Calculated properties

Q: What does r²SCAN+D3(BJ) give for monoclinic CCl3F3Ge (C2/m, #12) (uniaxial [100] strain of +1%)?
A: The mean atomic volume is 21.8 Å³/atom.

Experimentally, AuCl3 (P21/c) has a volume of 26.81 Å³/atom (diffraction).
Task: estimate the rev-vdW-DF2 result for monoclinic AuCl3 (P2_1/c, #14).
Answer: mean atomic volume 25.9 Å³/atom

Q: What does PET-OMAD-S (machine-learned potential) give for rhombohedral Ag2AuCdSc4 (R-3m, #166)?
A: The K0 is 88 GPa.

Task: estimate the DFT-HSE06 result for tetragonal ordered LaIr2Ge0.5Si1.5 (P-4m2, #115) (remark: doubtful: it includes the strain energy of another functional's geometry).
Answer: E_f -1.13 eV per atom

Q: What does evGW@r²SCAN give for triclinic C12H14Cl2N2O8 (P-1, #2) (P = 3 GPa)?
A: The calculated energy gap is 6.95 eV.

Q: What does EAM (force field) give for rhombohedral Co3CuTaTi (R3m, #160) (uniaxial [0001] strain of +2.4%)?
A: The mean atomic volume is 13.2 Å³/atom.

Q: What does DFT-HSE06 give for monoclinic GeSc2Se4 (C2/m, #12)?
A: The E_f is -1.41 eV per atom.

Q: What does DFT-PBEsol give for hexagonal AlC2W2Zr (P6_3/mmc, #194)?
A: The mean atomic volume is 12.9 Å³/atom.

Q: What does DFT-PBEsol give for tetragonal Cr7FeMo4Ta2V2 (I-42m, #121)?
A: The total magnetic moment per atom is 0.03 μB/atom.

In experiments on Cu2Se (F-43m), the volume is 16.60 Å³/atom (diffraction).
Task: estimate the DFT-PBEsol result for orthorhombic Cu2Se (Cmcm, #63).
Answer: mean atomic volume 17.0 Å³/atom

Q: What does DFT-PBEsol give for tetragonal AuNi5Pt4 (P4/mmm, #123) (ferromagnetic configuration)?
A: The lattice parameter a is 2.696 Å, the lattice parameter c is 17.89 Å, the D_calc is 16.22 g/cm3 and the mean NN distance is 2.604 Å.

Task: estimate the RPA@r²SCAN result for rhombohedral C3HfTa2V (R3m, #160).
Answer: E_f -0.61 eV per atom

Task: estimate the DFT (LDA) result for tetragonal Co2HfSi2 (I4/mmm, #139) (uniaxial [110] strain of +3%).
Answer: electronic DOS in a window of about ±0.2 eV centered on the Fermi energy 0.612 states/eV per atom

Task: estimate the DFT-HSE06 result for Sr4BaS5 (I4/m).
Answer: E_f -2.29 eV per atom

Task: estimate the PET-OMat-S (machine-learned potential) result for trigonal GdLi3Sb2 (P-3m1, #164).
Answer: K0 42 GPa

Q: What does rVV10 give for urea phase IV (CH4N2O)?
A: The mean atomic volume is 8.4 Å³/atom.